We ran PET-OMAD-S (machine-learned potential) on BSi2As (I-42d) (at 3 GPa) and found that its V/N is 16 Å³/atom.
When zirconium monoarsenide (R3m) is calculated with HSEsol, the V/N is 20 Å³/atom. Experiment gives ZrAs (P63/mmc) a volume of 20.16 Å³/atom (diffraction).
We ran SCAN+rVV10 on PbIn2Cl2Br2 (C2/m) and found that its V/N is 33 Å³/atom.
When BiSbSe2Te (Cm) is calculated with PET-OMAD-S+D3(BJ) (machine-learned potential), the V/N is 27 Å³/atom.
We ran r2SCAN+D3(BJ)-ATM on AcCsS2 (R-3m) and found that its V/N is 35 Å³/atom.
We ran GGA-PBEsol on Be2Zn2TeS3 (Pm) and found that its V/N is 18 Å³/atom.
We ran MACE-MPA-0 (machine-learned potential) on TaMn4Ru (F-43m) (+2% biaxial strain in the (111) plane) and found that its V/N is 13 Å³/atom.
When AlPt (C2/m) is calculated with r2SCAN+rVV10, the V/N is 14 Å³/atom.
When AuAg4Sn (C2/m) is calculated with r²SCAN, the V/N is 18 Å³/atom.
We ran PBEsol+D3 on Al2AuAgO4 (P-6m2) (uniaxial [0001] strain of +3%) and found that its V/N is 11 Å³/atom.
We ran r²SCAN on B3P2Bi (P3m1) and found that its V/N is 14 Å³/atom.
We ran GGA-PBEsol on BiTl2YSe4 (P2/m) and found that its V/N is 28 Å³/atom.
When In2CdGeSbAs3 (Cm) is calculated with LDA, the V/N is 27 Å³/atom.
We ran LDA on Pt5PdGe3 (Amm2) and found that its V/N is 15 Å³/atom.
We ran HSE06 on Au3ZnY2Mg2 (I4mm) and found that its V/N is 21 Å³/atom.
We ran GGA-PBEsol on HfGeSe (P4/nmm) and found that its V/N is 18 Å³/atom. When it is measured, the volume is 18.61 Å³/atom (diffraction).
We ran SOGGA on Y4AgAl3 (Pmmm) and found that its V/N is 23 Å³/atom.
We ran PET-OMat-S (machine-learned potential) on LaZr2Ni (P4/mmm) and found that its V/N is 22 Å³/atom.
When WMoN2 (Amm2) is calculated with GGA-PBEsol, the V/N is 10 Å³/atom.
When In4SbBi3 (P-43m) is calculated with LDA, the V/N is 36 Å³/atom.
When Rh2RuTi3 (P4/mmm) is calculated with HSEsol, the V/N is 14 Å³/atom.
We ran LDA on MgB2GeO6 (R-3) and found that its V/N is 9 Å³/atom.
We ran GGA-PBEsol on beta-cristobalite silicon(IV) oxide (I-42d) (uniaxial [100] strain of +2%) and found that its V/N is 16 Å³/atom. When unstrained SiO2 (P3121) is measured, the volume is 12.58 Å³/atom (diffraction).
We ran HSE06 on GaIrS (Pmn21) and found that its V/N is 16 Å³/atom.
We ran MACE-MPA-0 (machine-learned potential) on Al3Co2 (P-3m1) and found that its V/N is 14 Å³/atom.
When CoVAs (P4/nmm) is calculated with r²SCAN, the V/N is 13 Å³/atom.
When ZnCa2NSb (P4/mmm) is calculated with HSE06, the V/N is 20 Å³/atom.
When molybdenum dinitride (P-6m2) (biaxial ε∥ = +1.5%, (0001) plane) is calculated with MACE-MPA-0+D3(BJ) (machine-learned potential), the V/N is 10 Å³/atom.
We ran optB88-vdW on boron monophosphide (Fm-3m) and found that its V/N is 10 Å³/atom. In the lab, BP (F-43m) shows a volume of 11.68 Å³/atom (diffraction).
When BaPbTe2 (R-3m) is calculated with r²SCAN, the V/N is 39 Å³/atom.
We ran GGA-PBEsol on La4SeS3F4 (Fmm2) and found that its V/N is 20 Å³/atom.
We ran GGA-PBEsol on Pd3Nb2O8 (P-1) and found that its V/N is 13 Å³/atom.